- B4 F24 H16 Si6 Ti1 [C2, no. 5]: r2SCAN+rVV10 magnetic moment per atom 0.00 Bohr magnetons per atom
- Ag47 Rh1 S24 [Amm2, no. 38]: r2SCANh calculated band-gap energy 1.17 eV
- Al4 O11 Y4 [P1, no. 1]: evGW0 calculated band-gap energy 3.73 eV
- Cs2Ag3Cu3Ge8Si6S24 [R3]: r2SCAN+rVV10 ρ 3.82 g/cm3, energy relative to competing phases -9 meV atom⁻¹, E_coh 4.07 eV/atom
- Li2SiTeS2 [Cmc21]: HSE06+D3 cell volume per atom 21.1 Å³/atom
- Cs1 Cu1 S4 Sc2 [P2/m, no. 10]: r2SCAN+rVV10 E_form -1.75 eV/atom
- F1 O2 Ta1 [P6/mmm, no. 191]: DFT-r2SCAN elastic shear modulus 40 GPa, E-modulus 104 GPa
- Be17 Mg2 [R3̄m, no. 166]: DFT-r2SCAN ρ 1.89 g/cm3, energy relative to competing phases 57 meV atom⁻¹, E_coh 3.52 eV/atom, total DOS at the Fermi energy 0.23 per eV per atom
- Cs6K6Ge8Ta6Si4O45 [P3]: DFT-HSE06 calculated band-gap energy 4.69 eV
- N3 Sb1 Zn2 [C2/m, no. 12]: r2SCAN+rVV10 E_form 0.16 eV/atom
- Ba1 Ge2 O5 [Cmce, no. 64]: a search for hops corrected in HSE06 (with a learned potential, which alone relaxed some or all structures) E_m (H_i, lowest-barrier path, HSE06) 0.72 eV
- Ir1 La2 Si3 [Fmmm, no. 69]: r2SCAN+rVV10 cell volume per atom 21.6 Å³/atom
- C1 N1 Ti2 [P4/nmm, no. 129]: DFT-r2SCAN bulk modulus B_0 279 GPa
- A15 Mo3Os [Pm-3n], (100) surface: DFT-r2SCAN vacuum work function 4.49 eV
- Ge2 Pd3 [Pnma, no. 62]: DFT-r2SCAN cell volume per atom 15.8 Å³/atom
- Fe1 O4 V1 [P4̄3m, no. 215]: DFT-r2SCAN cell volume per atom 11.8 Å³/atom [experimental value: Fe1 O4 V1 (Cmcm): volume = 11.86 Å³/atom (diffraction)]
- Co3 Nb1 Si3 Ta2(110) slab [Pnma, no. 62], NM calculation: DFT-r2SCAN surface energy per unit area 3.05 J/m²
- Ca1 Gd2 O3(112) slab [I4/mmm, no. 139]: DFT-r2SCAN surface energy per unit area 1.11 J/m²
- Be2 Hg1 Te3 [Pmn2₁, no. 31]: r2SCAN+rVV10 ρ 6.43 g/cm3, E_coh 3.00 eV/atom
- Fr1 Rb1 S1 [P6₃/mmc, no. 194]: rev-vdW-DF2 magnetic moment per atom 0.00 Bohr magnetons per atom
- Rb1 S32 Sc13 Ti6 [P2/m, no. 10]: r2SCAN+rVV10 ρ 2.84 g/cm3, energy relative to competing phases 41 meV atom⁻¹, E_coh 5.45 eV/atom
- Hf3 N6 Y2 [C2/m, no. 12]: DFT-r2SCAN elastic shear modulus 124 GPa, E-modulus 305 GPa
- C1 Ir3 Zr5(101̄1) slab [P6₃/mcm, no. 193]: DFT-r2SCAN surface energy per unit area 1.97 J/m²
- B4 Bi1 O12 Sc2 Y1 [P1, no. 1]: DFT-r2SCAN E_ST (hole) 0.71 eV, energy of the self-trapped hole level above the valence band maximum 1.87 eV
- Cu2 Mg1 Se3 Si1 Te1(001) slab [Cm, no. 8]: band alignment (HSE06, as a correction to r2SCAN+rVV10) CBM energy above the H⁺/H₂ level at pH 7 (HSE06) 0.60 eV, OER driving force of photogenerated holes at pH 7 from HSE06 -0.01 eV, lower of the HER and OER driving forces at pH 7 for the most stable facet (HSE06) -0.01 eV
- Mg1 N2 W1(112̄0) slab [R3m, no. 160]: DFT-r2SCAN valence band maximum below the vacuum level 4.06 eV
- C3 V2 W1 [Immm, no. 71], interstitial H atom (Hᵢ): DFT-r2SCAN change in total magnetic moment of the cell on adding one H atom 0.00 μB
- O4 Rh1 Ta1 [Pnc2, no. 30]: the study of doping limits (r2SCAN, against HSE06's band edges) p-type dopability limit above the valence band edge 0.61 eV, n-type Fermi-level pinning position below the conduction band edge 1.27 eV, lower of the n-type and p-type doping limits 0.61 eV
- Ca3 O16 Sc8 Y1 [Pm, no. 6]: DFT-r2SCAN elastic shear modulus 92 GPa, E-modulus 231 GPa
- L12 NbRu3 [Pm-3m]: DFT-r2SCAN E_form -0.15 eV/atom
- Br1 S4 Sc4(001) slab [I4/m, no. 87]: DFT-r2SCAN molecular H₂ adsorption energy (DFT, r2SCAN) -0.16 eV
- Ca2 Mg1 Se2 Te1 [Immm, no. 71]: DFT-r2SCAN ρ 4.13 g/cm3, energy relative to competing phases 69 meV atom⁻¹, E_coh 4.04 eV/atom